DFT results

According to r2SCAN meta-GGA, ordered Zn0.5Cd0.5GeAs2 [I-4, tetragonal] has an enthalpy of formation of -0.2 eV/atom.
According to r2SCAN meta-GGA, ZrAu5P [P4/mmm, tetragonal] has a DOS within ~0.2 eV of E_F of 0.541 states/eV per atom.
At the DFT-LDA level, Ti5TaIr2 [P-4m2] shows a DOS within ~0.2 eV of E_F of 1.229 states/eV per atom.
According to DFT (PBEsol), CuAgZnSiSTe3 [P1, triclinic] has a cell volume per atom of 25 Å^3/atom.
According to DFT (PBEsol), CuAgGeS2Te [Cm, monoclinic] (remark: without LO-TO splitting) has a highest phonon wavenumber at q = 0 (without LO–TO splitting) of 369 cm⁻¹.
At the HSE06+D3(BJ) level, NbTe2Br2 [P-1] (on the lattice of NbSe2Br2) shows a calculated lowest direct bandgap of 0.810 eV.
At the OFR2 level, WRh5Al4 [P4/mmm] shows a DOS within ~0.2 eV of E_F of 0.287 states/eV per atom.
At the HSE06 hybrid DFT level, PtPbSbO6 [P312, trigonal] shows a calculated bandgap energy of 0.0 eV.
According to PET-OMat-S (machine-learned potential), Hf6Ag5Au [Cmm2, orthorhombic] (remark: without LO-TO splitting) has a highest phonon wavenumber at q = 0 (without LO–TO splitting) of 159 cm⁻¹.
According to HSE12s, CaYSb [P4/nmm, tetragonal] has a calculated bandgap energy of 0.0 eV.
According to HSE06 hybrid DFT, Sr2MnO2F2 [I4/mmm, tetragonal] (remark: not the ground state; doubtful: the run may have ended in a false, metastable or unconverged electronic or spin state; without LO-TO splitting) has a highest phonon wavenumber at q = 0 (without LO–TO splitting) of 493 cm⁻¹.
At the r2SCAN meta-GGA level, ZnC4H4Se4 [C2, monoclinic] shows a minimum optical phonon frequency ω_min at the Γ point (imaginary modes negative) of 37.28 cm⁻¹, an average high-frequency dielectric constant of 4.022 and a static refractive index n(0) averaged over directions of 2.006.
According to DFT (PBEsol), Li2SiS3 [Cc, monoclinic] has an electron effective mass m* of 0.48 mₑ.
At the DFT-LDA level, Ge5Si2C [P3m1, trigonal] shows a minimum optical phonon frequency ω_min at the Γ point (imaginary modes negative) of 62.16 cm⁻¹.
At the r2SCAN meta-GGA level, Y2In2GaN5 [R-3m, rhombohedral] shows a minimum optical phonon frequency ω_min at the Γ point (imaginary modes negative) of 54.36 cm⁻¹, an average high-frequency dielectric constant of 8.297 and a static refractive index n(0) averaged over directions of 2.881.
According to HSE06 hybrid DFT, SrCuSeF [P4/nmm, tetragonal] (uniaxially strained by +2% along [110]) has a calculated bandgap energy of 2.4 eV. When SrCuSeF (P4/nmm) is measured, the band gap is 2.8 eV (film, UV-vis-NIR optical transmission).